Calculated properties

compound & symmetry & functional & result & observed \\
\hline
Cs$_{2}$Au$_{2}$ICl$_{5}$ & I4mm & HSE06 hybrid DFT & calculated direct gap E$_{g}$^dir 1.33 eV & - \\
KTlSe$_{2}$ & I4/mcm & HSE06 hybrid DFT & calculated direct gap E$_{g}$^dir 2.01 eV & - \\
Al$_{2}$CrV$_{2}$O$_{11}$ & P1 & r2SCAN meta-GGA & calculated direct gap E$_{g}$^dir 1.99 eV & - \\
Cs$_{2}$CaMgBi$_{2}$ & Pccm & HSE06 hybrid DFT & calculated direct gap E$_{g}$^dir 1.52 eV & - \\
SbCl$_{3}$·H$_{2}$O & P2$_{1}$/m & r²SCAN+D4 & calculated direct gap E$_{g}$^dir 4.45 eV & - \\
Tl2HgSnTe4 & I-42m & HSEsol & calculated direct gap E$_{g}$^dir 0.72 eV; ρ$_{calc}$ 8.10 g/cc; E$_{hull}$ (compound itself excluded from the hull) -22 meV/atom & - \\
Tl2PbSnTe4 & I-42m & HSE06 hybrid DFT & calculated direct gap E$_{g}$^dir 0.95 eV & - \\
SrO (strontia) & P3m1 & HSE06 hybrid DFT & calculated direct gap E$_{g}$^dir 0.43 eV & SrO (Fm-3m): smallest direct gap 5.79 eV (at X, at an unstated temperature, by optical measurements, on a single crystal) \\
Ge$_{2}$MoO$_{6}$ & P4$_{2}$/mnm & r²SCAN+U & calculated direct gap E$_{g}$^dir 1.49 eV & - \\
W$_{3}$Se$_{2}$S$_{4}$ & Cmcm & HSE06 hybrid DFT & calculated direct gap E$_{g}$^dir 1.72 eV & - \\
Bi$_{2}$O$_{2}$S (bismuth oxysulphide) & I4/mmm & HSE06 hybrid DFT & calculated direct gap E$_{g}$^dir 2.36 eV & - \\
Rb2NiI4 & P4/mmm & HSE06 hybrid DFT & calculated direct gap E$_{g}$^dir 2.45 eV & - \\